Calculated properties

polar orthorhombic zirconia; DFT (PBEsol); d$_{max}$ from O to its first coordination shell: 2.250 Å
orthorhombic MnCoPtNi (Pmmm); PET-OMat-S (machine-learned potential); mean atomic volume: 12.5 Å³/atom
tetragonal Ta$_{2}$Mo$_{2}$CN$_{3}$ (P4/mmm), at 8 GPa; LDA (VWN); density of states within about 0.2 eV of the Fermi energy: 0.608 states/eV per atom
tetragonal Sr$_{3}$ZrTiO$_{7}$ (I4mm); MACE-MPA-0 (machine-learned potential); heat of formation: -3.24 eV per atom
beta-silicon nitride (P6$_{3}$/m), started as P63/m; PBE0; computed E$_{g}$: 6.55 eV [experiment: Si3N4 (amorphous): band gap = 5.0 eV (stoichiometric)]
tetragonal CdFeO$_{2}$ (P4/mmm); rev-vdW-DF2; bulk modulus: 128 GPa
PbIrPAs (P3m1), -1% biaxial strain in the (0001) plane; PET-OMat-S (machine-learned potential); mean atomic volume: 24.5 Å³/atom
wurtzite InN (P63mc), +3.6% shear strain between [0001] and [1-100]; DFT-LDA (remark: without LO-TO splitting); highest optical phonon frequency at Γ: 581 cm⁻¹ [experiment: InN (F-43m): highest zone-centre phonon = 457 cm⁻¹ (film, Raman scattering)]